Simulation summary

[TASK] CGT (CrGeTe3) (R-3), constrained to the CrSiTe3 lattice: magnetization M = 0.60 Bohr magnetons per atom; vs experiment: unstrained CrGeTe3 (layered van der Waals honeycomb, R-3): saturation moment per atom 0.6 μB (single crystal, 2 K, isothermal magnetization)
[PBE+U] GdRu2Fe2Ge2 (Pnnm): magnetization M = 0.53 Bohr magnetons per atom
[LDA+U] CuFeZr2O6 (R3): magnetization M = 0.50 Bohr magnetons per atom
[PBE+U] Co2GaAlO5 (P63/mmc): magnetization M = 0.00 Bohr magnetons per atom
[PBE+U] CdCo3O4 (R-3c): magnetization M = 0.00 Bohr magnetons per atom
[LDA] alpha-HFeO2: magnetization M = 0.00 Bohr magnetons per atom
[r2SCAN] CaY2CrO6 (R-3), (0001) biaxial strain, ε = -3%: magnetization M = 0.20 Bohr magnetons per atom
[TPSS] Gd2RuMnO6 (Fm-3m): magnetization M = 1.77 Bohr magnetons per atom